DFT results

ordered HgS₀.₅Te₀.₅ (P3m1) was studied in Stillinger-Weber (force field), where its arithmetic mean of the Voigt and Reuss shear moduli equals 16.02 GPa, its aggregate Young's modulus Y (VRH) equals 43.48 GPa, its elastic modulus C11 equals 68.89 GPa, its elastic modulus C12 equals 40.29 GPa, its elastic modulus C13 equals 38.89 GPa and its elastic modulus C33 equals 82.86 GPa.
iridium (Ir) (P6₃/mmc) was studied in PBEsol, where its electronic density of states near the Fermi level (within about 0.2 eV) equals 0.980 states/eV per atom and its structural energy difference ΔE relative to the fcc phase equals 22.61 meV/atom.
ordered NiIn₀.₅Al₀.₅ (P4/mmm) was studied in LDA, where its electronic density of states near the Fermi level (within about 0.2 eV) equals 0.418 states/eV per atom and its average Fermi velocity equals 7.247 10⁵ m/s.
Within PBE+D3(BJ), LaYTe₆ (Amm2) (+2.4% equibiaxial strain in (001), other strain components zero) is found to have a nearest-neighbor distance averaged over all atoms of 3.173 angstrom, a shortest La–neighbor distance in the first coordination shell of 3.273 angstrom and a first-shell La bond distance (max.) of 3.390 angstrom.
ordered AlP₀.₅As₀.₅ (R3m) was studied in LDA, where its harmonic average of the effective mass of holes over crystal directions equals 0.261 m_0.
Mg₅ZnSe₆ (P4/mmm) was studied in HSEsol, where its calculated lowest direct bandgap equals 1.791 eV.
A 2D form of indium(II) telluride (InTe) was studied in r2SCAN, where its CBM depth below vacuum equals 3.8 eV.
Within TPSS, Sr₂TiNbO₆ (P4/mmm) (remark: doubtful: it includes the strain energy of another functional's geometry) is found to have a formation enthalpy of -3.0 eV per atom.
Within PBEsol, spinel ZnGa2O4 (Fd-3m) (+2.4% uniaxial strain along [111]) is found to have a strain energy Es of 4.983 meV/atom and a uniaxial tensile stress (negative in compression) of 6.646 GPa.
Within PW91+SOC, ZrW₂ (Fd3̄m) (-3.6% equibiaxial strain in (001), other strain components zero) is found to have an electronic density of states near the Fermi level (within about 0.2 eV) of 0.511 states/eV per atom.
LiCrO2 (C2/m) was studied in rSCAN (remark: doubtful), where its electron effective mass m* equals 1.87 m_0.
Within CHGNet 0.3.0 (machine-learned potential), TiBiFe2O6 (R3) (-1% biaxial strain in the (11-20) plane) is found to have a volume of 12 Å³ per atom.
NiCu (Pm-3m) was studied in PBEsol, where its volume equals 11 Å³ per atom.
Ba₂TiSnO₆ (Pmm2) (+1% equibiaxial strain in (010), other strain components zero) was studied in rigid-ion Morse (force field) (remark: doubtful), where its strain energy Es equals 2.883 meV/atom and its mean in-plane stress (negative in compression) equals 3.339 GPa.
VTaC₂ (P4/mmm) was studied in r2SCAN+rVV10, where its formation enthalpy equals -0.6 eV per atom.
Within PBE, ZrTi₂N₃ (I4/mmm) (uniaxial [100] strain of -4.5%) is found to have a volume of 10 Å³ per atom.
hexagonal rhenium diboride (uniaxial [11̄00] strain of +2%) was studied in r2SCAN, where its volume equals 9 Å³ per atom. In the lab, unstrained ReB2 (P63/mmc) shows a volume of 9.08 Å³/atom (diffraction).
TlFeO₃ (R3̄c) was studied in WC, where its electronic density of states near the Fermi level (within about 0.4 eV) equals 0.540 states/eV per atom, its spin polarization near EF equals -47.23 % and its largest atomic spin magnetic moment equals 2.741 Bohr magnetons.
1T-tin(IV) sulfide (-3.6% equibiaxial strain in (0001), other strain components zero) was studied in PBE+D3(BJ), where its static εr equals 15. When unstrained SnS2 (P-3m1) is measured, the static permittivity is 17.8 (in the basal plane, infrared reflectivity).
Within r2SCAN, HgZnSeTe (R3m) (uniaxial [112̄0] strain of +2%) (remark: without LO-TO splitting) is found to have a highest optical phonon frequency at Γ of 204 cm⁻¹.
In₅GaSb₆ (Pm) (uniaxial [010] strain of +2.4%) was studied in PBEsol, where its uniaxial tensile stress (negative in compression) equals 1.300 GPa.
Within HSEsol, ScBiAl₂O₆ (P3̄m1) is found to have a calculated energy gap of 3.0 eV.
silicon dioxide (SiO₂) (Fddd) ((001) biaxial strain, ε = +1%) was studied in PBEsol, where its direction-averaged optical dielectric constant equals 2.368, its directionally averaged long-wavelength refractive index equals 1.539 and its lowest zone-centre optic mode frequency (negative when imaginary) equals -26.60 cm⁻¹. Experimentally, unstrained SiO2 (amorphous, fused quartz) has a refractive index of 1.46 (visible). Experimentally, unstrained SiO2 (phase not stated) has an electronic permittivity of 2.37.
Within PBE, MgCd₂ZnSe₄ (Pm) is found to have a formation enthalpy of -0.8 eV per atom.
Ba2ZrTiO6 (P4/mmm) was studied in HSE06, where its calculated energy gap equals 3.8 eV. Experimentally, Ba2ZrTiO6 (alloy, Pm-3m) has a band gap of 3.3 eV (diffuse reflectance).
Within LDA, a 2D form of ordered W₀.₅Mo₀.₅Te₂ (+1.6% in-plane biaxial strain) (remark: without LO-TO splitting) is found to have a highest optical phonon frequency at Γ of 289 cm⁻¹.
Zn₂InAl₃O₈ (R3̄m) was studied in r2SCANh, where its calculated lowest direct bandgap equals 4.503 eV.
Within r2SCAN0, Hg₆S₅Se (P3m1) is found to have a calculated lowest direct bandgap of 0.824 eV.
Ta2V2CN3 (P3m1) was studied in PBE, where its formation enthalpy equals -0.9 eV per atom.
Within r2SCAN, LiZr₂S₄ (C2/m) ((100) biaxial strain, ε = -3.6%) is found to have a first-shell S bond distance (max.) of 2.591 angstrom and a strain along the (100) plane normal of 1.718 %.
Tb2FeGe3 (Pnma) was studied in PBE, where its unit cell dimension a equals 6.215 angstrom, its cell length b equals 4.372 angstrom and its cell parameter along the c axis equals 17.31 angstrom.
Mg4Te3S (Cm) was studied in PET-OMat-S+D3(BJ) (machine-learned potential), where its lowest zone-centre optic mode frequency (negative when imaginary) equals 34.51 cm⁻¹.